Calculated properties

Q: What does vdW-DF give for rhombohedral B2 S3 in R3̄c, #167 (remark: without LO-TO splitting)?
A: The highest phonon wavenumber at q = 0 (without LO–TO splitting) is 831 1/cm.

Task: estimate the DFT-r2SCAN result for WZ InP (ε = +4.5% along [0001], all other strain components zero) (remark: without LO-TO splitting).
Answer: highest phonon wavenumber at q = 0 (without LO–TO splitting) 303 1/cm
As measured, unstrained InP (zinc blende, F-43m) has a highest zone-centre phonon of 305 cm⁻¹ (single crystal, 300 K, Raman scattering).

Task: estimate the PET-OMAD-S (machine-learned potential) result for trigonal Bi3 Ga2 In1 N6 in P3m1, #156 (remark: without LO-TO splitting).
Answer: highest phonon wavenumber at q = 0 (without LO–TO splitting) 614 1/cm

Q: What does DFT-r2SCAN give for RbTaO3 in Amm2 (remark: without LO-TO splitting)?
A: The highest phonon wavenumber at q = 0 (without LO–TO splitting) is 541 1/cm.

Task: estimate the DFT (LDA) result for antiperovskite Ti₃AlN (remark: without LO-TO splitting).
Answer: highest phonon wavenumber at q = 0 (without LO–TO splitting) 683 1/cm

Q: What does DFT-r2SCAN give for zinc-blende GaSb (in the unit cell of GaBi) (remark: without LO-TO splitting)?
A: The highest phonon wavenumber at q = 0 (without LO–TO splitting) is 194 1/cm.
Experiment gives unstrained GaSb (zinc blende, F-43m) a highest zone-centre phonon of 225.6 cm⁻¹ (Raman scattering).

Q: What does DFT-PBEsol give for zinc-blende AlSb (P = 4.5 GPa) (remark: without LO-TO splitting)?
A: The highest phonon wavenumber at q = 0 (without LO–TO splitting) is 338 1/cm.
When AlSb (F-43m) at ambient pressure is measured, the highest zone-centre phonon is 319 cm⁻¹ (infrared reststrahlen reflectivity).

Q: What does DFT-PBEsol give for tiemannite (HgSe) (remark: without LO-TO splitting)?
A: The highest phonon wavenumber at q = 0 (without LO–TO splitting) is 125 1/cm.
As measured, HgSe (F-43m) has a highest zone-centre phonon of 132 cm⁻¹ (far-infrared reflectivity).